Crystal & Symmetry & System & experiment & Functional & Volume [Å³/atom] \\
\hline
alpha-titanium & P63/mmc & -2.4% equibiaxial strain in (10-10) & unstrained Ti (P63/mmc): volume 17.66 Å³/atom (diffraction) & GFN1-xTB (tight binding) & 17.8 \\
silver telluride (Ag2Te) & I4/mmm & - & Ag2Te (P21/c): volume 22.61 Å³/atom (diffraction) & r2SCAN & 24.9 \\
Ca2FeVO6 & P4/mmm & - & - & PBE & 10.9 \\
B1 yttrium monoselenide & - & - & volume 23.76 Å³/atom (diffraction) & PBEsol & 23.0 \\
WReO6 & Pmma & uniaxially strained by +3% along [100] & - & PBEsol & 13.5 \\
HgZnTe2 & R3m & - & - & PBE & 33.1 \\
zinc-blende gallium bismuthide & - & pressure: 2 GPa & - & PET-OMAD-S (machine-learned potential) & 30.3 \\
Fe3BiO8 & R-3m & - & - & PBE & 12.5 \\
ZrPt2NiGe4 & Pm & - & - & SevenNet-l3i5 (machine-learned potential) & 16.9 \\
ordered In0.5Ga0.5S0.5Se0.5 & P3m1 & +1.2% equibiaxial strain in (0001) & - & LDA & 24.3 \\
zinc-blende CdTe & F-43m & - & volume 34.01 Å³/atom (diffraction) & PBE & 36.3 \\
ordered In0.5Al0.5P0.5As0.5 & Pm & - & - & r2SCAN & 24.2 \\